tetragonal Bi2OSe2 [P4/nmm] (2 GPa) was studied in rev-vdW-DF2, where its unit cell dimension a equals 4.039 Å, its c lattice constant equals 14.41 Å, its density ρ equals 8.361 g/cm^3, its average nearest-neighbour interatomic distance equals 2.587 Å and its average distance from the Se site to its first coordination shell equals 2.849 Å.
Within r2SCAN meta-GGA, hexagonal Hf3Ni3Ge2Si [P-62m] is found to have a unit cell dimension a of 6.394 Å, a c lattice constant of 3.776 Å, a density ρ of 10.99 g/cm^3, an average nearest-neighbour interatomic distance of 2.520 Å, a minimum first-shell distance around Ni of 2.435 Å and a first-shell Ni bond distance (max.) of 2.985 Å.
Within HSE06 hybrid DFT, rhombohedral NaLaZr2O6 [R3] (under uniaxial strain of -1.5% in the [1-100] direction) is found to have a unit cell dimension a of 5.678 Å, a c lattice constant of 14.32 Å, a density ρ of 5.433 g/cm^3, an average nearest-neighbour interatomic distance of 2.124 Å, a minimum first-shell distance around Zr of 2.038 Å and a first-shell Zr bond distance (max.) of 2.158 Å.
tetragonal NiCuAl2 [P4/mmm] ((001) in-plane biaxial strain of +1%) was studied in r2SCAN meta-GGA, where its unit cell dimension a equals 2.931 Å, its c lattice constant equals 5.751 Å, its density ρ equals 5.921 g/cm^3, its average nearest-neighbour interatomic distance equals 2.505 Å, its minimum first-shell distance around Al equals 2.487 Å and its first-shell Al bond distance (max.) equals 3.002 Å.
tetragonal V5Mo3 [P4/mmm] (under uniaxial strain of -1.2% in the [001] direction) was studied in r2SCAN meta-GGA, where its unit cell dimension a equals 3.060 Å, its c lattice constant equals 11.97 Å, its density ρ equals 8.035 g/cm^3, its average nearest-neighbour interatomic distance equals 2.624 Å, its minimum first-shell distance around Mo equals 2.617 Å and its first-shell Mo bond distance (max.) equals 2.647 Å.
Within r2SCAN meta-GGA, orthorhombic WRu2Pt [Amm2] ((001) in-plane biaxial strain of -2%) is found to have a unit cell dimension a of 3.765 Å, a unit cell dimension b of 7.631 Å, a c lattice constant of 7.964 Å, a density ρ of 16.87 g/cm^3, an average nearest-neighbour interatomic distance of 2.626 Å and a minimum first-shell distance around W of 2.575 Å.
Within DFT (PBEsol), monoclinic CuCo2CrO4 [C2/m] ((001) in-plane biaxial strain of +0.8%) is found to have a unit cell dimension a of 11.57 Å, a unit cell dimension b of 2.870 Å, a c lattice constant of 4.890 Å, a density ρ of 6.160 g/cm^3, an average nearest-neighbour interatomic distance of 1.890 Å and a minimum first-shell distance around Cu of 1.883 Å.
Within r²SCAN+D3(BJ), ZrTiSe2Te2 [P3m1] (at 1.5 GPa) is found to have a unit cell dimension a of 3.739 Å, a c lattice constant of 12.54 Å, a density ρ of 6.042 g/cm^3, an average nearest-neighbour interatomic distance of 2.677 Å, a minimum first-shell distance around Ti of 2.544 Å and a first-shell Ti bond distance (max.) of 2.790 Å.
tetragonal Mn2Mo3Pt2Ni3 [P4/mmm] ((110) in-plane biaxial strain of -1%) was studied in DFT (PBEsol), where its unit cell dimension a equals 2.679 Å, its c lattice constant equals 18.26 Å, its density ρ equals 12.22 g/cm^3, its average nearest-neighbour interatomic distance equals 2.566 Å, its minimum first-shell distance around Mo equals 2.586 Å and its first-shell Mo bond distance (max.) equals 2.772 Å.
Within r²SCAN+D3(BJ), TaW2S2Se4 [P3m1] is found to have a unit cell dimension a of 3.306 Å, a c lattice constant of 19.64 Å, a density ρ of 8.296 g/cm^3, an average nearest-neighbour interatomic distance of 2.507 Å, a minimum first-shell distance around S of 2.461 Å and a first-shell S bond distance (max.) of 2.463 Å.
Within r2SCAN meta-GGA, Mg2In3MnS8 [R-3m] (at 1.5 GPa) is found to have a unit cell dimension a of 7.535 Å, a c lattice constant of 18.20 Å, a density ρ of 3.923 g/cm^3, an average nearest-neighbour interatomic distance of 2.470 Å, a minimum first-shell distance around S of 2.417 Å and a first-shell S bond distance (max.) of 2.610 Å.
Within r2SCAN meta-GGA, tetragonal Ni9Al2Si [P4/mmm] (6 GPa) is found to have a unit cell dimension a of 3.474 Å, a c lattice constant of 10.41 Å, a density ρ of 8.064 g/cm^3, an average nearest-neighbour interatomic distance of 2.435 Å, a minimum first-shell distance around Al of 2.456 Å and a first-shell Al bond distance (max.) of 2.489 Å.
Within r2SCAN meta-GGA, orthorhombic Cu2GaAlSe4 [Aem2] is found to have a unit cell dimension a of 7.919 Å, a unit cell dimension b of 7.935 Å, a c lattice constant of 11.12 Å, a density ρ of 5.132 g/cm^3, an average nearest-neighbour interatomic distance of 2.383 Å and a minimum first-shell distance around Ga of 2.398 Å.
monoclinic C16H11BrO [P21/c] was studied in HSE06+D3, where its unit cell dimension a equals 9.144 Å, its unit cell dimension b equals 8.182 Å, its c lattice constant equals 17.60 Å, its density ρ equals 1.616 g/cm^3, its average nearest-neighbour interatomic distance equals 1.176 Å and its lattice parameter β (conventional cell) equals 110.9 °.
Within r2SCAN meta-GGA, Sr4In3AuN4 [I4mm] (+1.5% biaxial strain in the (001) plane) is found to have a unit cell dimension a of 5.454 Å, a c lattice constant of 16.61 Å, a density ρ of 6.372 g/cm^3, an average nearest-neighbour interatomic distance of 2.236 Å, a minimum first-shell distance around Au of 2.091 Å and a first-shell Au bond distance (max.) of 2.091 Å.
monoclinic TaCoIrAl5 [P2] (Pmm2 configuration) was studied in r2SCAN meta-GGA, where its unit cell dimension a equals 3.634 Å, its unit cell dimension b equals 8.207 Å, its c lattice constant equals 3.824 Å, its density ρ equals 8.258 g/cm^3 and its average nearest-neighbour interatomic distance equals 2.594 Å.
Within r²SCAN+D3(BJ), orthorhombic TaWV2Se8 [Imm2] (NSP calculation) is found to have a unit cell dimension a of 3.350 Å, a unit cell dimension b of 25.15 Å, a c lattice constant of 5.804 Å, a density ρ of 7.461 g/cm^3 and an average nearest-neighbour interatomic distance of 2.510 Å.
Within rVV10, monoclinic C28H16N2 [C2/c] (6 GPa) is found to have a unit cell dimension a of 10.05 Å, a unit cell dimension b of 23.41 Å, a c lattice constant of 6.488 Å, a density ρ of 1.688 g/cm^3, an average nearest-neighbour interatomic distance of 1.164 Å and a minimum first-shell distance around N of 1.342 Å. Experiment gives C28H16N2 (C2/c) a = 11.053, b = 23.965, c = 7.263 Å (190 K, on the paper's own axes).
Within HSE06 hybrid DFT, BaGa2B2O7 [Cmcm] is found to have a unit cell dimension a of 11.79 Å, a unit cell dimension b of 8.701 Å, a c lattice constant of 5.841 Å, a density ρ of 4.548 g/cm^3 and an average nearest-neighbour interatomic distance of 1.636 Å. Experiment gives it a = 11.743, b = 8.708, c = 5.804 Å (diffraction, on the paper's own axes).
rhombohedral LuCuO2 [R-3m] was studied in HSE06 hybrid DFT, where its unit cell dimension a equals 3.452 Å, its c lattice constant equals 17.19 Å, its density ρ equals 7.600 g/cm^3, its average nearest-neighbour interatomic distance equals 1.933 Å, its minimum first-shell distance around Cu equals 1.829 Å and its first-shell Cu bond distance (max.) equals 1.829 Å.
trigonal Ta2Sn2S7Se [P3m1] (2 GPa) was studied in r²SCAN+D3(BJ), where its unit cell dimension a equals 3.506 Å, its c lattice constant equals 23.08 Å, its density ρ equals 6.100 g/cm^3, its average nearest-neighbour interatomic distance equals 2.513 Å, its minimum first-shell distance around Ta equals 2.478 Å and its first-shell Ta bond distance (max.) equals 2.597 Å.
VFe4AlSi2 [R-3m] (R-3m order with 100% unlike pairs) was studied in r2SCAN meta-GGA, where its unit cell dimension a equals 3.922 Å, its c lattice constant equals 19.25 Å, its density ρ equals 6.947 g/cm^3 and its average nearest-neighbour interatomic distance equals 2.387 Å.
Within HSE06+D3, tetragonal CTe2 [P42/mnm] (0.5 GPa) is found to have a unit cell dimension a of 6.851 Å, a c lattice constant of 4.632 Å, a density ρ of 4.082 g/cm^3, an average nearest-neighbour interatomic distance of 1.895 Å, a minimum first-shell distance around Te of 1.895 Å and a first-shell Te bond distance (max.) of 1.895 Å.
ZnTe [P63/mmc] (started as P63/mmc) was studied in DFT (PBEsol), where its unit cell dimension a equals 4.467 Å, its c lattice constant equals 6.454 Å, its density ρ equals 5.746 g/cm^3, its average nearest-neighbour interatomic distance equals 2.579 Å and its smallest separation between any zinc atom and another atom equals 2.579 Å. Experiment gives ZnTe (cubic, F-43m) a density of 5.72 g/cm³ (298 K).